Crystal & Space group & Functional & Remark & Result & experimental value \\
\hline
triclinic (C4H10O2N)Cl·H2O & P1, No. 1 & r2SCAN+rVV10 & - & electrons per atom (filled shells, N 2p) 3.9; band centre from the valence band top (filled shells, N 2p) -6.82 eV; electrons per atom (filled shells, Cl 3p) 5.7; band centre from the valence band top (filled shells, Cl 3p) -0.26 eV & - \\
monoclinic cesium lanthanum actinium telluride (Cs3LaAc2Te6) & C2/m, No. 12 & HSE06 & - & theoretical band gap 2.41 eV & - \\
rhombohedral La2ON & R-3m, No. 166 & r²SCAN & - & field gradient Vzz (La) 0.83 ×10²¹ V/m²; field gradient's asymmetry (La) 0.00; quadrupole coupling size (La) 4.11 MHz; highest NQR line (La) 0.881 MHz; field gradient Vzz (O) -0.25 ×10²¹ V/m²; field gradient's asymmetry (O) 0.00 & - \\
TiSbS4 & P2/m & r2SCAN+rVV10 & - & reflectance (450 nm) 25 %; reflectance (550 nm) 27 %; reflectance (633 nm) 30 %; reflectance (650 nm) 31 % & - \\
monoclinic K2NpGeTe4 & P2/m, No. 10 & r2SCAN+rVV10 & - & volume 34.5 Å³/atom & - \\
trigonal cesium calcium yttrium chloride (CsCaYCl6) & P312, No. 149 & r2SCAN+SOC & - & valence spin splitting 15 meV; conduction spin splitting 25 meV & - \\
orthorhombic intermetallic CaMg5Rh2 & Immm, No. 71 & r²SCAN & - & wavelength (dip in reflectance) 460 nm; reflectance (dip in reflectance) 53 % & - \\
triclinic C10H13N3O & P-1, No. 2 & r2SCAN+rVV10 & - & field gradient Vzz (O) 14.1 ×10²¹ V/m²; field gradient's asymmetry (O) 0.30; quadrupole coupling size (O) 8.75 MHz; highest NQR line (O) 2.58 MHz & - \\
MgScInCl6 & P-31c & r2SCAN+rVV10 & - & distance to the next valence band 0.54 eV & - \\
triclinic C6H6N4O2 & P-1, No. 2 & r2SCAN+SOC & - & valence spin splitting 0.00 meV; valence spin splitting coefficient α 0.00 eV Å; conduction spin splitting 0.00 meV; conduction spin splitting coefficient α 0.00 eV Å & - \\
monoclinic lanthanum rhodium iridium telluride (La4RhIrTe2) & P2/m, No. 10 & r2SCAN+rVV10 & - & mean Bader charge (La) 1.50 e; mean Bader charge (Rh) -1.66 e; mean Bader charge (Ir) -1.83 e; mean Bader charge (Te) -1.25 e & - \\
ScRu6Al5 & Immm & r²SCAN & - & reflectance (450 nm) 38 %; reflectance (550 nm) 30 %; reflectance (633 nm) 48 %; reflectance (650 nm) 55 % & - \\
triclinic NaAc(SO4)2 & P-1, No. 2 & r²SCAN & - & electrons per atom (filled shells, O 2p) 4.8; band centre from the valence band top (filled shells, O 2p) -2.65 eV & - \\
monoclinic GeSiSe3 & C2/m, No. 12 & r2SCAN+rVV10 & - & mean Bader charge (Ge) 0.70 e; mean Bader charge (Si) 2.13 e; mean Bader charge (Se) -0.94 e & - \\
rhombohedral scandium sulfide (Sc2S3) & R-3, No. 148 & HSE06 & - & theoretical least direct gap 2.83 eV; theoretical band gap with spin-orbit coupling 2.40 eV & Sc2S3 (Fddd): band gap 2.53 eV (powder, diffuse reflection spectroscopy), band gap 2.8 eV \\
LaMgPt2P2 & P-3m1 & r²SCAN & - & volume 18.9 Å³/atom & - \\
orthorhombic intermetallic Rh3PdGa2 & Pmc21, No. 26 & r²SCAN & - & unscreened plasma energy of free electrons 2.58 eV; least unscreened plasma energy over polarisations 2.17 eV; lowest plasmon 19.56 eV; plasmonic quality −ε1/ε2 at 633 nm 0.37; sunlight absorbed by an opaque piece 34 %; daylight through a 10 nm film 19 % & - \\
rhombohedral barium zinc oxide (Ba3ZnO4) & R-3c, No. 167 & r²SCAN & - & hole mass (in the ab plane) 1.4 m_e; hole mass (along c) 3.0 m_e & - \\
monoclinic RuS3O9 & Cc, No. 9 & r²SCAN & - & electron effective mass 3.40 m_e & - \\
tetragonal cesium gallium fluoride (Cs2GaF5) & P4/mmm, No. 123 & r²SCAN & - & electrons per atom (filled shells, F 2p) 5.7; band centre from the valence band top (filled shells, F 2p) -1.08 eV & - \\
rhombohedral scandium hafnium zirconium nitride (Sc3Hf4ZrN8) & R-3m, No. 166 & r²SCAN & - & colour CIELAB (L*) 95; colour CIELAB (a*) -17; colour CIELAB (b*) 57; colour CIELAB (C*) 60 & - \\
rhombohedral lanthanum rhodium silicide (La2Rh3Si) & R-3m, No. 166 & r²SCAN & metallic, and in good metals electrons carry most of the heat & bulk over shear modulus 3.47; longitudinal sound speed 4.49 km/s; transverse sound speed 2.05 km/s; mean sound speed 2.31 km/s; Debye temperature 260 K; minimum lattice thermal conductivity 0.68 W/(m K) & - \\
Sr3In4Pb & Cmcm & r²SCAN & - & field gradient Vzz (Pb) -42.5 ×10²¹ V/m²; field gradient's asymmetry (Pb) 0.49 & - \\
BaMo(AsO4)2 & P-3 & r2SCAN+U & - & energy above hull 16 meV/atom; density 4.86 g/cm³ & - \\
rhombohedral SiBPN4 & R3, No. 146 & r²SCAN & - & distance to the next valence band 0.65 eV & - \\
MgNi7Sb2 & I4/mmm & r²SCAN & - & formation energy -0.02 eV/atom & - \\
monoclinic Na2BiAsTe4 & P2/m, No. 10 & r2SCAN+rVV10 & - & electron mass (along b) 0.10 m_e; electron mass (along a) 0.15 m_e; electron mass (normal to the ab plane) 0.58 m_e & - \\
monoclinic intermetallic Hf2CoRhBi2 & Pm, No. 6 & r²SCAN & - & distance to the next valence band 0.00 eV & - \\
orthorhombic NiFeO(PO4) & Pnma, No. 62 & r2SCAN+U & - & shear modulus 62.5 GPa; Young's modulus 165 GPa; Poisson ratio 0.32; density 4.33 g/cm³; hydrostatic bulk modulus 151 GPa; universal anisotropy index 0.71 & - \\
tetragonal yttrium rhodium indium germanide (Y2Rh5InGe2) & P4/mbm, No. 127 & r²SCAN & - & field gradient Vzz (Y) -4.94 ×10²¹ V/m²; field gradient's asymmetry (Y) 0.54; field gradient Vzz (In) 2.21 ×10²¹ V/m²; field gradient's asymmetry (In) 0.00; quadrupole coupling size (In) 41.3 MHz; highest NQR line (In) 6.89 MHz & - \\
tetragonal intermetallic LaRhPtGa2 & P4/nmm, No. 129 & r²SCAN & - & interband ε2 (3 eV) 9.9; interband ε2 (5 eV) 7.0 & - \\
tetragonal intermetallic Zr8Pd3Ag & P4/mmm, No. 123 & r²SCAN & - & interband ε2 (3 eV) 13; interband ε2 (5 eV) 9.4 & - \\